Simulation summary

When TiTaRuCo (space group P4mm) is calculated with SCAN, the density of states within about 0.2 eV of the Fermi level is 0.483 states/eV per atom, the mean Fermi velocity is 3.523 10⁵ m/s, the spin polarisation near the Fermi level is 43.50 % and the largest spin moment on one atom is 1.595 μB.
We ran DFT (LDA) on Y3AlO6 (space group R3) and found that its calculated band gap is 4.43 eV.
We ran DFT-PBE on SnZnTe2 (space group P63mc) and found that its formation energy is -0.24 eV per atom.
When rhombohedral YSc₄N₅ (space group R3̄m) (+1% axial strain in the [0001] direction) is calculated with DFT-PBEsol, the mean transverse strain is -0.187 %.
When tetragonal ordered Cd₀.₅Zn₀.₅S (space group P4̄m2) is calculated with BLYP, the calculated smallest direct gap is 1.129 eV.
We ran hybrid DFT (HSE06) on an atomically thin sheet of ordered W₀.₅Mo₀.₅Se₂ and found that its calculated band gap is 2.06 eV.
We ran DFT-PBEsol on monoclinic ordered LiTa₀.₅Nb₀.₅O₃ (space group C2) and found that its lattice constant a is 5.039 Å, its lattice constant b is 9.595 Å, its lattice constant c is 5.045 Å, its density is 5.349 g/cm³, its mean distance to the nearest neighbour is 1.979 Å and its β of the conventional cell is 102.4 °.
We ran DFT-PBE on cubic caesium lithium molybdate (space group F4̄3m) and found that its lowest optical phonon at the zone centre (negative if imaginary) is -65.44 cm⁻¹.
When monoclinic Mg₃CdHg₂Te₆ (space group Pm) is calculated with SevenNet-l3i5 (machine-learned potential), the formation energy is -0.57 eV per atom.
When zinc-blende cadmium(II) selenide (space group F4̄3m) ((111)-plane biaxial strain: -0.75%) is calculated with PET-OMat-S (machine-learned potential), the energy relative to the unstrained cell is 0.803 meV/atom and the mean in-plane stress, positive in tension is -0.590 GPa.
When tetragonal CuHgCl₄ (space group P4̄m2) is calculated with PBE+D3(BJ), the magnetic moment is 0.17 μB per atom.
When cubic TiLi₂Al (space group Fm3̄m) is calculated with DFT (r2SCAN), the formation energy is 0.09 eV per atom.
When monoclinic ordered YIn₀.₅Al₀.₅N₂ (space group P2/m) is calculated with DFT (r2SCAN) (remark: without LO-TO splitting), the highest zone-center phonon is 642 cm⁻¹.
When willemite-II trisilicon tetranitride (-1.5% biaxial strain in (111), no Poisson relaxation) is calculated with DFT-PBE (remark: without LO-TO splitting), the highest zone-center phonon is 945 cm⁻¹. Experiment gives unstrained Si3N4 (P63/m) a highest zone-centre phonon of 1047 cm⁻¹ (Raman).
When rhombohedral MgCr₄Te₈ (space group R3̄m) is calculated with DFT (LDA), the calculated band gap is 0.00 eV.
When BaPtZnGa (space group R3m) is calculated with DFT-PBE, the density of states within about 0.2 eV of the Fermi level is 0.517 states/eV per atom and the mean Fermi velocity is 5.285 10⁵ m/s.